First-principles data

3R-MoTe2 [R3m], (0001) surface, ending in Te over Mo, from the bulk band edges by r2SCAN+rVV10 -> CBM depth below vacuum 3.96 eV; vs expt.: MoTe2 (P63/mmc): electron affinity = 4.14 eV (film, 5.6 nm, UPS valence edge combined with the Tauc gap)
magnesium copper arsenide MgCuAs [P4/nmm], (100) surface, terminated by MgCuAs over MgCuAs by DFT-r2SCAN -> work function 3.77 eV
zircon-type lutetium orthovanadate [I4$_{1}$/amd], O self-interstitial (O$_{i}$) by r2SCAN with HSE06 band edges -> trap level E$_{t}$ − E$_{v}$ (+2/+1) 0.08 eV, trap depth E$_{c}$ − E$_{t}$ (+2/+1) 4.40 eV, trap level E$_{t}$ − E$_{v}$ (+1/0) 1.07 eV, trap depth E$_{c}$ − E$_{t}$ (+1/0) 3.40 eV, trap level E$_{t}$ − E$_{v}$ (0/-2) 3.19 eV, trap depth E$_{c}$ − E$_{t}$ (0/-2) 1.29 eV
BaSi4O9 [P-6c2], N on O's site, site 6k at 0.4 0.26 0.25 by DFT-HSE06 -> trap level E$_{t}$ − E$_{v}$ (+1/0) 0.46 eV, trap depth E$_{c}$ − E$_{t}$ (+1/0) 5.72 eV, trap level E$_{t}$ − E$_{v}$ (0/-1) 1.99 eV, trap depth E$_{c}$ − E$_{t}$ (0/-1) 4.19 eV
PbFCl-type NdSeF (111) surface, terminated by Nd over Se by DFT-r2SCAN (remark: 4f levels left out) -> half the trace of the surface stress tensor (tensile positive) 0.9 N/m
wurtzite gallium(III) nitride, P-vacancy pair (PN–VGa) by DFT-HSE06 (remark: P_N–v_Ga can rearrange into a lower defect) -> binding energy (Fermi level in the middle of the gap, positive means attraction) 2.50 eV, binding energy (Fermi level at the conduction band minimum, positive means attraction) 1.23 eV
CaMg$_{3}$GeN$_{4}$ [Cm], N monovacancy (VN), lattice site 2a (0.73 0 0.33), host decomposition products as atomic reservoirs by r2SCAN with HSE06 band edges (remark: further charges may be stable) -> defect formation energy ΔH$_{D}$,q (q = +3, E$_{F}$ = E$_{V}$) 0.01 eV, defect formation energy ΔH$_{D}$,q (q = +2, E$_{F}$ = E$_{V}$) 0.06 eV, defect formation energy ΔH$_{D}$,q (q = +1, E$_{F}$ = E$_{V}$) 0.39 eV, defect formation energy ΔH$_{D}$,q (q = 0, E$_{F}$ = E$_{V}$) 2.69 eV
C15 LuRh$_{2}$ (111) surface, terminated by 3 Rh over Lu by DFT-r2SCAN -> work function 5.12 eV
indium fluoride In$_{2}$F$_{3}$ [C2/m], (110) surface, terminated by F over In, from the bulk band edges by DFT-HSE06 -> CBM depth below vacuum 3.40 eV
intermetallic Sr$_{2}$Sn [Pnma], Sn monovacancy (VSn), growth conditions giving the lowest defect formation energy by r2SCAN with HSE06 band edges (remark: further charges may be stable) -> formation energy with the Fermi level at midgap 0.50 eV
zinc blende gallium(III) arsenide, O-H pair (O$_{As}$–H$_{i}$) by DFT-HSE06 -> binding energy (Fermi level at the valence band maximum, positive means attraction) 0.86 eV, binding energy (Fermi level in the middle of the gap, positive means attraction) 1.44 eV, binding energy (neutral pair from neutral constituents, positive means attraction) 2.48 eV
Na$_{2}$O$_{2}$·8H$_{2}$O (001) surface [C2/c], terminated by OH$_{2}$ (out of O$_{2}$H$_{3}$) over H, from the bulk band edges by r2SCAN+rVV10 -> CBM depth below vacuum 0.83 eV
MgBeS2 [I-42d], Tm on Mg's site by r2SCAN with HSE06 band edges (remark: further charges may be stable) -> no-phonon line energy for hole trapping by the defect in charge state 0 3.63 eV, E$_{rel}$ (h⁺ capture at q = 0) 0.32 eV, average vibrational quantum for hole capture by a center of charge 0 42 meV, classical hole capture barrier from the configuration coordinate diagram (initial charge 0) 8.47 eV, E$_{em}$ (radiative h⁺ capture, initial charge 0) 3.31 eV, emission bandwidth at 300 K for hole capture by a center of charge 0 0.33 eV
PrCuAl3 [I4mm], (101) surface, ending in half a plane of Pr over Al and Cu and, on the other side, ending in half a plane of Pr over Al and Al by DFT-r2SCAN -> mean surface excess energy per unit area 1.55 J/m2, mean surface stress (f$_{xx}$ + f$_{yy}$)/2 (tension positive) 0.9 N/m
Cd0.625Zn0.375GeAs2 [I-42d], random alloy by r2SCAN+rVV10 -> E$_{form}$ -0.16 eV/atom
Cu$_{2}$HgGeSeS$_{3}$ [Cm], F-for-S substitution (FS), 4b lattice site, (x, y, z) = (0.35, 0.28, 0.22), growth limit where this defect forms most easily by r2SCAN with HSE06 band edges -> formation energy with the Fermi level at midgap 0.91 eV
orthorhombic barium germanate, O self-interstitial (O$_{i}$) by r2SCAN with HSE06 band edges -> no-phonon line energy for hole trapping by the defect in charge state -1 2.96 eV, E$_{rel}$ (h⁺ capture at q = -1) 2.40 eV
CuAl$_{3}$As$_{2}$Se$_{2}$ [P-4m2], Se monovacancy (VSe), growth conditions giving the lowest defect formation energy by r2SCAN with HSE06 band edges -> defect formation energy ΔH$_{D}$,q (q = +2, E$_{F}$ = E$_{V}$) 1.96 eV, defect formation energy ΔH$_{D}$,q (q = +1, E$_{F}$ = E$_{V}$) 2.97 eV, defect formation energy ΔH$_{D}$,q (q = 0, E$_{F}$ = E$_{V}$) 2.95 eV, defect formation energy ΔH$_{D}$,q (q = -1, E$_{F}$ = E$_{V}$) 3.54 eV, defect formation energy ΔH$_{D}$,q (q = -2, E$_{F}$ = E$_{V}$) 5.16 eV
NaCl·2H$_{2}$O [P2$_{1}$/c] by DFT-HSE06 -> calculated band gap energy E$_{g}$ of the free-standing monolayer 5.70 eV
scandium rhodium germanide ScRh$_{2}$Ge [I4/mmm], (001) surface, terminated by 2 Rh over ScGe by DFT-r2SCAN -> work function 4.80 eV
quartz (silicon dioxide) [P3$_{2}$21], C-Zr pair (CO–ZrSi) by DFT-HSE06 (remark: the host may rearrange around C_O–Zr_Si(+1)) -> trap level E$_{t}$ − E$_{v}$ (+1/0) 3.23 eV, trap depth E$_{c}$ − E$_{t}$ (+1/0) 4.56 eV
Ag3NbSe2S2 [Cmm2], (110) surface, ending in half a plane of Ag over Se by r2SCAN+rVV10 -> Ag surface-atom displacement along the outward normal, referenced to the slab center -0.20 angstrom
copper iron indium selenide CuFe$_{2}$InSe$_{4}$ [I-42m], (001) surface, terminated by half a plane of Fe over 2 Se by DFT-r2SCAN -> site-projected magnetic moment of the outermost Fe atoms 3.20 Bohr magnetons
zinc blende Si$_{0.5}$Ge$_{0.5}$, Ga-Ga pair (GaSi–GaSi), alloy in an ordered configuration by DFT-r2SCAN -> ΔE relative to the closest pair (lowest found, q = -2, d = 5.55 Å) -0.11 eV
InGaO3 [R-3], (10-11) surface, ending in O over Ga, from the bulk band edges by DFT-r2SCAN -> ionization energy 8.19 eV
Cu2BeSiS4 [I-42m], Al on Si's site, in the growth that favours it most by r2SCAN with HSE06 band edges -> defect formation energy ΔH$_{D}$,q (q = 0, E$_{F}$ = E$_{V}$) 1.21 eV, defect formation energy ΔH$_{D}$,q (q = -1, E$_{F}$ = E$_{V}$) 1.24 eV
La2ZnPtO6 [P21/c], Pt and Zn on each other's sites, charge: 0 by DFT-r2SCAN -> swap energy ΔE$_{swap}$ for two nearby atoms 1.33 eV
Sc$_{4}$SiS$_{2}$ (001) surface [Cmcm], terminated by half a plane of Sc over S, Sc and ScSi by DFT-r2SCAN -> Sc surface-atom displacement along the outward normal, referenced to the slab center -0.61 angstrom
barium neodymium bismuth oxide Ba$_{2}$NdBiO$_{6}$ [C2/m], (001) surface, terminated by half a plane of Bi over 2 O by DFT-r2SCAN (remark: 4f levels left out) -> filled surface-state level above E$_{v}$ 0.72 eV, half the trace of the surface stress tensor (tensile positive) 0.5 N/m
barium strontium iridium oxide Ba$_{3}$SrIr$_{2}$O$_{9}$ [C2/c], (110) surface, terminated by half a plane of Ba$_{2}$Sr$_{2}$ over O by DFT-r2SCAN -> site-projected magnetic moment of the outermost Ir atoms 0.40 Bohr magnetons
ordered Hf$_{0.75}$Ti$_{0.25}$O$_{2}$ [I-42m], Cl-for-O substitution (ClO), Wyckoff position 8i (0.22, 0.22, 0.41), at the chemical potential limit that most favours the defect by r2SCAN with HSE06 band edges -> formation energy with the Fermi level at midgap 0.92 eV
Pa$_{2}$CCl$_{2}$ [R-3m] by r2SCAN+rVV10 -> Pa–C nearest-neighbor distance 2.49 angstrom, Pa–Cl nearest-neighbor distance 2.84 angstrom